DFT results

C<sub>3</sub>N<sub>10</sub>Sc<sub>6</sub> (C2/m) by r2SCAN → mean atomic volume 11.8 A^3/atom
Zr₄Tl₂C₂N (R-3m) by r2SCAN → mean atomic volume 16.4 A^3/atom
BiCrO3 (Pnma) by r2SCAN+U → mean atomic volume 11.7 A^3/atom [observed: BiCrO3 (C2/c): volume = 11.78 Å³/atom (7 K, diffraction)]
B<sub>8</sub>Ba<sub>23</sub>HgO<sub>24</sub>Sb<sub>8</sub> (P3m1) by r2SCAN → mean atomic volume 24.9 A^3/atom
Zr-Co-Ga compound Zr<sub>3</sub>Co<sub>39</sub>Ga<sub>38</sub> (P4/m) by r2SCAN → mean atomic volume 12.1 A^3/atom
indium gallium aluminum arsenide In<sub>2</sub>GaAlAs<sub>4</sub> (I-4) by r2SCAN+rVV10 → mean atomic volume 25.2 A^3/atom
BaCs<sub>3</sub>O<sub>4</sub>PTe (Pmc2<sub>1</sub>) by HSE06 → mean atomic volume 27.3 A^3/atom
Ag<sub>23</sub>As<sub>7</sub>BInS<sub>32</sub> (Cm) by HSE06 → mean atomic volume 22.7 A^3/atom
N<sub>32</sub>NiSi<sub>14</sub>Tc (P-1) by r2SCAN → mean atomic volume 7.5 A^3/atom
AsCu<sub>3</sub>Te<sub>4</sub> (Pmn2<sub>1</sub>) by r2SCAN → mean atomic volume 26.4 A^3/atom
iridium silicide Ir<sub>2</sub>Si (R-3m) by r2SCAN → mean atomic volume 14.8 A^3/atom
Ba<sub>3</sub>Fe<sub>4</sub>HgO<sub>32</sub>S<sub>8</sub> (P-3) by r2SCAN+U → mean atomic volume 13.5 A^3/atom